Simulation summary

Pt3Rh [Pm-3m] / HSE06 / average volume per atom 14.7 Å^3/atom
tetragonal ZrRuCoP2 [I-4m2] / PET-OMat-S (machine-learned potential) / average volume per atom 13.8 Å^3/atom
cubic CaF2 / LDA / average volume per atom 12.6 Å^3/atom; vs lab value: volume 13.59 Å³/atom (diffraction)
orthorhombic ZnInAlO4 [Imma] / PET-MAD-S 1.6 (machine-learned potential) / average volume per atom 11.0 Å^3/atom